First-principles data

ordered Ga₀.₂₅Al₀.₇₅N (P3m1), +3% biaxial strain in the (0001) plane, other dimensions held by mBJ -> theoretical direct gap E_g,dir 4.074 eV; vs experiment: Ga0.25Al0.75N (alloy, wurtzite, P63mc): band gap = 5.25 eV (film, 300 K, deep-UV photoluminescence)